DFT (r2SCAN) gives the nickel tantalum tungsten oxide Ni₄TaW₃O₁₆ in P2 (remark: the magnetic order is undecided) a largest site-resolved magnetic moment of 1.49 μ_B, a saturation magnetisation μ_0M_s of 0.32 T, an absolute value of the spin polarization at E_F of 74 % and an energy gain of the FM state over the most stable alternative spin configuration of 0.0 meV per magnetic atom. DFT (r2SCAN) predicts that BiBO₃ in R3̄c has a high-frequency dielectric constant ε_∞ (r2SCAN) of 4.54. an estimate of Ce³⁺'s light (PBEsol ΔSCF and a learned potential's force constants, scaled to measurement) predicts that Gd₃SiO₅N in Cmc2₁ has an estimated Ce³⁺ 5d→4f emission energy of 2.34 eV. DFT (r2SCAN) predicts that Ba₂Pt₂Al intermetallic in C2/c has a cell volume per atom of 26.2 A^3/atom. DFT (r2SCAN) gives LuHf₂Pt₃Sn₂Bi in C222₁ a cell volume per atom of 22.2 A^3/atom. DFT (r2SCAN) gives the (11-23) surface of BaSr2BiI3 in P3121 a γ_surf of 0.38 J/m². r²SCAN+rVV10 gives In₄As₃S in I4̄2m a B_0 of 53 GPa. r²SCAN+rVV10 gives AgIn3Te2Se3 in P1 a cell volume per atom of 30.4 A^3/atom. r²SCAN+U gives the iron scandium vanadium oxide FeSc₄V₃O₁₆ in P4̄m2 a mass per unit volume of 3.81 g/cc and an energy relative to the most stable decomposition products of 81 meV atom⁻¹. rev-vdW-DF2 predicts that TlI-type AgCl in Cmcm has a formation energy from the elements of -0.51 eV atom⁻¹. As measured, AgCl (Fm-3m) has a formation enthalpy of -30.4 kcal/mol (298 K). r²SCAN+rVV10 gives the magnesium scandium telluride Mg₂Sc₂Te₅ in P6₃/mmc a B_0 of 36 GPa. DFT (r2SCAN) gives the (011̄1) surface of lutetium silver scandium sulfide LuAg₄Sc₃S₈ in P3m1 a γ_surf of 0.50 J/m². DFT (r2SCAN) gives Lu7AgGe4O20 in P-1 a cell volume per atom of 13.3 A^3/atom. DFT (r2SCAN) predicts that the (010) surface of CdSn3O7 in P-1 has a γ_surf of 1.09 J/m². r²SCAN+rVV10 gives RbKPbSnBr2Cl4 in P21/m a calculated band gap of 2.97 eV. rev-vdW-DF2 predicts that GaBrCl in C2/m has a net magnetic moment μ of 0.00 μB/atom. hybrid DFT (HSE06) predicts that KSr₄P₂I₃ in Immm has a calculated band gap of 2.37 eV. DD-r²SCANH with spin-orbit coupling gives ordered Cd₁.₅Zn₃.₅Cl₈ in P2₁/m a calculated band gap of 3.85 eV. DFT (r2SCAN) predicts that CaBiZnO₂(PO₄) in Pnma has a cell volume per atom of 13.4 A^3/atom. DFT (r2SCAN) predicts that the (210) surface of Heusler Co₂MnSb in Fm3̄m has a γ_surf of 1.82 J/m². r²SCAN+rVV10 gives the (102) surface of Al3SbP2 in P-421m (remark: may be polar) a γ_surf of 1.16 J/m². r²SCAN+rVV10 predicts that the cesium silicide CsSi in C2/c has a mass per unit volume of 3.49 g/cc, an energy relative to the most stable decomposition products of 11 meV atom⁻¹ and a cohesive energy (E_coh) of 2.98 eV atom⁻¹. HSE06 with spin-orbit coupling gives Li₂BiSbSe₄ in R3̄m a calculated band gap of 0.77 eV. DD-r²SCANH with spin-orbit coupling gives the potassium copper phosphide K₃Cu₃P₂ in R3̄m a smallest vertical gap relative to the band gap E_g, both from DD-r2SCANH of 0.08 eV.